At the optPBE-vdW level, Cd3Zn2Se2S2Te in Imm2 shows a volume of 27.0 Å³ per atom. According to PET-MAD-S 1.6 (machine-learned potential), tetragonal MgScZr2N in P4/mmm has a volume of 18.2 Å³ per atom. According to MS0, Cs2SrMgBr6 in Fm-3m has a volume of 36.6 Å³ per atom. According to HSE06+D3(BJ), hexagonal TaWS4 in P-6m2 has a volume of 17.3 Å³ per atom. According to HSE06, monoclinic Ga3In2N4Sb in Cm has a volume of 15.5 Å³ per atom. According to PBEsol, orthorhombic RuCuO3 in Pmmm has a volume of 11.0 Å³ per atom. According to HSE06, LuWO4 in P2/c (at 15 GPa) has a volume of 11.0 Å³ per atom. According to optB88-vdW, triclinic Li2CaMgBrCl5 in P1 has a volume of 22.4 Å³ per atom. According to GFN1-xTB (tight binding), trigonal Sn2Si in P3m1 has a volume of 29.6 Å³ per atom. According to HISS, tetragonal Nb2RuCu in P4/mmm has a volume of 15.0 Å³ per atom. At the HISS level, rhombohedral Al7P2As5 in R3m shows a volume of 22.0 Å³ per atom. According to r2SCAN+D3(BJ), monoclinic In2Ga2Se3Te in Cm ((100) plane strained biaxially by +1%) has a volume of 28.9 Å³ per atom. At the optB88-vdW level, rhombohedral Hf3S3Se2Te in R3 shows a volume of 25.2 Å³ per atom. According to rev-vdW-DF2, tetragonal Sc2FeCuCo4C2 in I4/mmm has a volume of 11.1 Å³ per atom. At the PBEsol level, orthorhombic CaIrAg in Imma shows a volume of 18.9 Å³ per atom. At the HSE06 level, triclinic MnAs4 in P-1 shows a volume of 17.8 Å³ per atom. According to HISS, monoclinic ordered Ca0.5Sr0.5Au2 in C2/m has a volume of 24.6 Å³ per atom. At the r2SCAN level, rhombohedral Ti2Nb3Fe in R-3m shows a volume of 17.0 Å³ per atom. According to PBEsol, NbWSiC3 in P3m1 has a volume of 12.2 Å³ per atom. According to PET-OMat-S (machine-learned potential), rhombohedral ordered Ga0.25Al0.75N in R-3m has a volume of 8.7 Å³ per atom. According to Stillinger-Weber (force field), tetragonal Cd2HgS2Te in I-4m2 has a volume of 27.7 Å³ per atom. According to rigid-ion Morse (force field), rhombohedral CuAlSn2O6 in R3 (P = 4 GPa) has a volume of 10.1 Å³ per atom. In experiments on SrCN2 (R-3m), the volume is 17.12 Å³/atom (293 K, diffraction). According to TPSS, β-strontium cyanamide in R-3m has a volume of 17.5 Å³ per atom. According to r2SCAN, orthorhombic RhPt5 in Cmmm ((010) plane strained biaxially by +3%) has a volume of 15.3 Å³ per atom.